Cs2AgBiBr6 (I4/m): theory against experiment

Band gap: experiment: 1.97 eV (tetragonal double perovskite, 25 K, optical absorption) | calculated: HSE06 2.18 eV; r2SCAN+rVV10 1.69 eV